Simulation summary

Q: What does DFT (r2SCAN) give for MgCd4Se2Te3 (R3m) (4 GPa)?
A: The V/N is 29.9 Å³ per atom.

Q: What does SevenNet-0 (machine-learned potential) give for Hf2N (Pnnm)?
A: The V/N is 15.4 Å³ per atom.

Q: What does vdW-DF2 give for Zr3PdZn2 (P4/mmm)?
A: The V/N is 19.9 Å³ per atom.

Task: estimate the GFN1-xTB (tight binding) result for GeSi5C2 (Amm2).
Answer: V/N 16.5 Å³ per atom

Experiment gives ZrNi2Si2 (I4/mmm) at ambient pressure a volume of 13.61 Å³/atom (diffraction).
Q: What does DFT-LDA give for ZrNi2Si2 (I4/mmm) (7.5 GPa)?
A: The V/N is 12.6 Å³ per atom.

Task: estimate the PET-MAD-S 1.6 (machine-learned potential) result for TaNbC2 (P-6).
Answer: V/N 12.3 Å³ per atom

Task: estimate the PET-OMat-S (machine-learned potential) result for ScPd2ZnGa2 (P-3m1).
Answer: V/N 16.4 Å³ per atom

Task: estimate the hybrid DFT (HSE06) result for LuCo2Ge2 (I4/mmm).
Answer: V/N 15.0 Å³ per atom

Q: What does DFT (PBEsol) give for Zr3Ga (P63/mmc)?
A: The V/N is 19.9 Å³ per atom.

Task: estimate the r2SCAN+SOC result for GaAl2BP4 (R3m).
Answer: V/N 18.3 Å³ per atom

Task: estimate the DFT (r2SCAN) result for Pb3Sn2ZnTe6 (C2/m).
Answer: V/N 32.3 Å³ per atom

Q: What does DFT (r2SCAN) give for Be2HgZnTe4 (Cm)?
A: The V/N is 27.1 Å³ per atom.

Q: What does DFT (r2SCAN) give for CsAg2Br3 (Immm)?
A: The V/N is 32.4 Å³ per atom.

Task: estimate the hybrid DFT (HSE06) result for Hf2PtH2 (I4/mmm).
Answer: V/N 12.6 Å³ per atom

Task: estimate the hybrid DFT (HSE06) result for BaMgAu (P-6m2).
Answer: V/N 31.9 Å³ per atom

Q: What does TM give for TiRuPdGa (I-4m2)?
A: The V/N is 14.3 Å³ per atom.